Calculations on NaAuO (Cmme) with DFT (PBEsol) yield a ρ of 7.066 g/cm^3, a mean nearest-neighbour distance of 2.061 Å, a lattice parameter a of 6.901 Å, a unit-cell edge length b of 7.533 Å, a unit-cell parameter c of 4.266 Å and a mean Na–neighbor distance (2 nearest neighbors) of 2.202 Å.

With LAK, we obtain for RuMo₂TiCN (Imm2, no. 44) (1 + 1 superlattice) a calculated bandgap of 0.00 eV.

Calculations on a sheet of TiTe2 (two layers, turned 180°, Te over a deeper Te) with DFT-LDA (remark: doubtful) yield an electron work function of 5.04 eV.

Calculations on a two-dimensional (2D) nanosheet of PbGeSe₂Te (two layers, turned 180°, Se over Se) with r²SCAN+SOC (remark: doubtful) yield an electron work function of 6.07 eV.

With PBE0, we obtain for CdMgZn2S4 (P-42m) a calculated bandgap of 3.78 eV.

With PBE+D3(BJ), we obtain for a two-dimensional (2D) nanosheet of AsSbSe₂Te (two layers, parallel, Se over Se) (remark: doubtful) a CBM depth below vacuum of 4.85 eV.

With PBEsol+D3, we obtain for a sheet of SnZnTe2 (two layers, parallel, Te over a hollow) (remark: doubtful) an IP of 5.72 eV.

Calculations on ZnAgMn₆CN (P4mm, no. 99) (1 + 1 superlattice) with PET-OMat-S (machine-learned potential) yield a K0 of 89 GPa.

Calculations on ordered CsPbBr₁.₅Cl₁.₅ (R3̄m, no. 166) (1 + 1 superlattice) with DFT (PBEsol) yield an average volume per atom of 37.8 Å³ per atom.

With HSE06 hybrid DFT, we obtain for a two-dimensional (2D) nanosheet of HgPbTe₂ (two layers, turned 180°, Te over Te) (remark: doubtful) a CBM depth below vacuum of 4.43 eV.

Calculations on ordered Sn₀.₅Ge₀.₅Se₀.₅Te₀.₅ (Pmc2₁, no. 26) with HSE06@PBE yield a calculated bandgap of 0.96 eV.

Calculations on a two-dimensional (2D) nanosheet of ordered Zr₀.₅Ti₀.₅Br with PBE+D3(BJ) yield a heat of formation of -0.93 eV atom⁻¹.

With rev-vdW-DF2, we obtain for a two-dimensional (2D) nanosheet of NbSe₂ (niobium diselenide) an electronic density of states near the Fermi level (within about 0.2 eV) of 0.923 states/eV per atom.

Calculations on In₃Mg₃Si₂ (Pm, no. 6) with RPBE yield an electronic density of states near the Fermi level (within about 0.4 eV) of 0.373 states/eV per atom.

With DFT (PBEsol), we obtain for SnTiLaNaO₆ (P4mm, no. 99) (1 + 1 superlattice) a ρ of 5.681 g/cm^3, a mean nearest-neighbour distance of 2.098 Å, a lattice parameter a of 3.936 Å, a unit-cell parameter c of 8.010 Å, a mean Ti–neighbor distance (6 nearest neighbors) of 1.955 Å and a mean Sn–neighbor distance (6 nearest neighbors) of 2.034 Å.

In experiments on Au (Fm-3m), the band gap is 0 eV (a metal, no gap). Calculations on dhcp gold with TPSS yield a calculated bandgap of 0.00 eV.

With MS2, we obtain for SnCsClI₂ (P4/mmm, no. 123) a hole effective mass (harmonic mean over directions) of 0.040 m_e.

With PET-MAD-S 1.6 (machine-learned potential), we obtain for ordered In₀.₅Ga₀.₅Sb (P3m1, no. 156) (4 + 4 superlattice) a heat of formation of -0.20 eV atom⁻¹.

Calculations on a two-dimensional (2D) nanosheet of InTe (indium monotelluride) (two layers, turned 180°, Te over Te) with PBE+D3(BJ) yield a calculated bandgap of 1.26 eV.

With DFT (PBE), we obtain for MoWN2 (P3m1) (2 + 2 superlattice) a heat of formation of -0.29 eV atom⁻¹.

With DFT (PBEsol), we obtain for Y2MnNiCo2 (Pmma) (1 + 1 superlattice) a ρ of 7.618 g/cm^3, a mean nearest-neighbour distance of 2.616 Å, a lattice parameter a of 5.042 Å, a unit-cell edge length b of 5.089 Å, a unit-cell parameter c of 6.954 Å and a mean Mn–neighbor distance (6 nearest neighbors) of 2.487 Å.

When InGaO3 (P63/mmc) is measured, the volume is 11.42 Å³/atom (diffraction). Calculations on InGaO₃ (Cm, no. 8) with SevenNet-l3i5 (machine-learned potential) yield an average volume per atom of 12.5 Å³ per atom.

With SevenNet-l3i5 (machine-learned potential), we obtain for ordered NaTa₀.₅Nb₀.₅O₃ (R3, no. 146) an average volume per atom of 12.4 Å³ per atom.

Calculations on ordered Ta₀.₅Nb₀.₅As₀.₅P₀.₅ (Pmn2₁, no. 31) (2 + 2 superlattice) with DFT (PBE) yield a ρ of 9.387 g/cm^3, a mean nearest-neighbour distance of 2.561 Å, a lattice parameter a of 3.428 Å, a unit-cell edge length b of 6.758 Å, a unit-cell parameter c of 11.60 Å and a mean Nb–neighbor distance (6 nearest neighbors) of 2.587 Å.

Calculations on MoNbS₄ (Cm, no. 8) with rVV10 yield an electronic density of states near the Fermi level (within about 0.4 eV) of 0.557 states/eV per atom.

With MACE-MPA-0 (machine-learned potential), we obtain for Ga3AlN2Sb2 (Cm) a K0 of 48 GPa.

Calculations on ordered Mn₃In₀.₅Ga₀.₅C (Fm3̄m, no. 225) (1 + 1 superlattice) with DFT (PBEsol) yield an average volume per atom of 11.1 Å³ per atom.

With DFT (PBE), we obtain for Co₃Mn (Pmm2, no. 25) (remark: doubtful) a heat of formation of 0.07 eV atom⁻¹.

Calculations on AlPtHf₂ (Pmmm, no. 47) with MACE-MPA-0 (machine-learned potential) yield a shear modulus (VRH average) of 49.30 GPa, a modulus of elasticity (Hill average) of 132.3 GPa, a highest zone-center phonon frequency of the computed cell of 279.1 1/cm, a ν (Hill average) of 0.342, a longitudinal wave velocity of the polycrystalline aggregate of 3.964 km/s and an isotropic aggregate VS of 1.941 km/s.

Calculations on ordered Al₀.₅In₀.₅BSb₂ (P4̄m2, no. 115) (1 + 1 superlattice) with PET-MAD-S 1.6 (machine-learned potential) yield a K0 of 66 GPa.

With r²SCAN+rVV10, we obtain for a sheet of Ge2Sb2S5 a lattice parameter a of 3.844 Å, a mean nearest-neighbour distance of 2.668 Å and a distance between the outermost atomic planes of 12.71 Å.

Calculations on TiAg₄Se₄ (I4̄2m, no. 121) with DFT-LDA yield a heat of formation of -0.26 eV atom⁻¹.